Simulation summary

## Nb1 O10 Ta3 (space group No. 38), pressurized to 1.5 GPa
PBEsol results
remark: without LO-TO splitting
highest optical phonon frequency at Γ: 1015 cm^-1

## ε-indium sulfide, biaxially strained by +0.8% in the (0001) plane
BLYP results
remark: without LO-TO splitting
highest optical phonon frequency at Γ: 290 cm^-1
experimental value: unstrained In2S3 (beta, I41/amd): highest zone-centre phonon = 368 cm⁻¹ (300 K, Raman)

## MgZnAl4O8 (space group F-43m)
MACE-MPA-0 (machine-learned potential) results
remark: without LO-TO splitting
highest optical phonon frequency at Γ: 727 cm^-1

## Ge3 Ni2 Pt2 Si1 (space group No. 6)
PET-OMat-S (machine-learned potential) results
remark: without LO-TO splitting
highest optical phonon frequency at Γ: 337 cm^-1

## In3AsSb2 (space group Imm2)
PBEsol results
remark: without LO-TO splitting
highest optical phonon frequency at Γ: 208 cm^-1

## zinc-blende InP (space group F-43m), -0.5% biaxial strain in the (001) plane
GFN1-xTB (tight binding) results
remark: without LO-TO splitting
highest optical phonon frequency at Γ: 336 cm^-1
experimental value: unstrained InP (zinc blende (B3), F-43m): highest zone-centre phonon = 306.9 cm⁻¹ (confocal micro-Raman)

## NbP (space group I41md), +0.8% biaxial strain in the (001) plane
PET-OMAD-S (machine-learned potential) results
remark: without LO-TO splitting
highest optical phonon frequency at Γ: 365 cm^-1
experimental value: unstrained NbP (I41md): highest zone-centre phonon = 391 cm⁻¹ (single crystal, Raman at room temperature)

## calcite-type InBO3 (space group R-3c)
PBEsol results
remark: without LO-TO splitting
highest optical phonon frequency at Γ: 1222 cm^-1

## C1 Ge7 (space group No. 146)
LDA results
remark: without LO-TO splitting
highest optical phonon frequency at Γ: 567 cm^-1

## Cu4 Ni1 (space group No. 166)
MEAM (force field) results
remark: without LO-TO splitting
highest optical phonon frequency at Γ: 250 cm^-1

## B1 In1 N2 (space group No. 156)
PBEsol results
remark: without LO-TO splitting
highest optical phonon frequency at Γ: 1136 cm^-1

## I1 Mg2 P1 (space group No. 160)
PBE+D3 results
remark: without LO-TO splitting
highest optical phonon frequency at Γ: 401 cm^-1

## Pt1 Si1 Ti1 (space group No. 62), biaxially strained by -4.5% in the (001) plane
r²SCAN results
remark: without LO-TO splitting
highest optical phonon frequency at Γ: 473 cm^-1

## Co2 Cu1 Ni1 (space group No. 65)
MACE-MPA-0 (machine-learned potential) results
remark: without LO-TO splitting
highest optical phonon frequency at Γ: 273 cm^-1

## C1 Hf1 Mo1 N1 (space group No. 156)
PET-OMat-S (machine-learned potential) results
remark: without LO-TO splitting
highest optical phonon frequency at Γ: 728 cm^-1

## wurtzite mercury telluride, biaxially strained by -1.5% in the (112̄0) plane
PBEsol results
remark: without LO-TO splitting
highest optical phonon frequency at Γ: 139 cm^-1
experimental value: HgTe (zinc blende, F-43m): highest zone-centre phonon = 116 cm⁻¹ (film, 1.5 K, resonant Raman scattering)

## beta-cristobalite silica (space group No. 122)
MACE-MPA-0+D3(BJ) (machine-learned potential) results
remark: without LO-TO splitting
highest optical phonon frequency at Γ: 1072 cm^-1
experimental value: SiO2 (P42/mnm): highest zone-centre phonon = 966.2 cm⁻¹ (Raman)

## matlockite-type BaFBr (space group P4/nmm)
PBE results
remark: without LO-TO splitting
highest optical phonon frequency at Γ: 250 cm^-1

## Hg4SSe2Te (space group P3m1)
Stillinger-Weber (force field) results
remark: without LO-TO splitting
highest optical phonon frequency at Γ: 330 cm^-1

## Ba2 O9 Sr1 Zr3 (space group No. 65)
rigid-ion Morse (force field) results
remark: without LO-TO splitting
highest optical phonon frequency at Γ: 892 cm^-1

## Al2 In1 N4 Y1 (space group No. 111)
PBEsol results
remark: without LO-TO splitting
highest optical phonon frequency at Γ: 656 cm^-1

## Al1 Cu2 Ga1 S4 (space group No. 82), biaxially strained by -3% in the (001) plane
r2SCAN+D4 results
remark: without LO-TO splitting
highest optical phonon frequency at Γ: 465 cm^-1

## SRO (space group No. 221), lattice fixed to that of SrHfO₃
MACE-MPA-0 (machine-learned potential) results
remark: without LO-TO splitting
highest optical phonon frequency at Γ: 347 cm^-1

## Hf2WVO8 (space group Cmmm)
CHGNet 0.3.0 (machine-learned potential) results
remark: without LO-TO splitting
highest optical phonon frequency at Γ: 712 cm^-1

## SnGeSi4 (space group P3m1), -0.75% uniaxial strain along [1-100]
GFN1-xTB (tight binding) results
remark: without LO-TO splitting
highest optical phonon frequency at Γ: 432 cm^-1

## CaSi2 (space group P4132)
PET-OMat-S (machine-learned potential) results
remark: without LO-TO splitting
highest optical phonon frequency at Γ: 439 cm^-1
experimental value: CaSi2 (layered Zintl phase, R-3m): highest zone-centre phonon = 415 cm⁻¹ (powder, Raman spectroscopy)

## ZnAl (space group R-3m), +3% biaxial strain in the (0001) plane, other dimensions held
PET-OMAD-S (machine-learned potential) results
remark: without LO-TO splitting
highest optical phonon frequency at Γ: 276 cm^-1

## InAlAsSb (space group R3m)
SevenNet-l3i5 (machine-learned potential) results
remark: without LO-TO splitting
highest optical phonon frequency at Γ: 328 cm^-1

## CuPt-ordered Ga2PAs (space group R3m), +1.5% uniaxial strain along [11-20], other dimensions held
MACE-MPA-0+D3(BJ) (machine-learned potential) results
remark: without LO-TO splitting
highest optical phonon frequency at Γ: 343 cm^-1

## Hg1 Se2 Zn1 (space group No. 156), [112̄0]–[11̄00] shear strain: +3%
MACE-MPA-0+D3(BJ) (machine-learned potential) results
remark: without LO-TO splitting
highest optical phonon frequency at Γ: 202 cm^-1

## Au2ZnO4 (space group I41/amd)
MACE-MPA-0 (machine-learned potential) results
remark: without LO-TO splitting
highest optical phonon frequency at Γ: 611 cm^-1

## Sc2 Se2 Te1, two-dimensional (2D) nanosheet, biaxially strained in plane by +2.4%
MACE-MPA-0+D3(BJ) (machine-learned potential) results
remark: without LO-TO splitting
highest optical phonon frequency at Γ: 269 cm^-1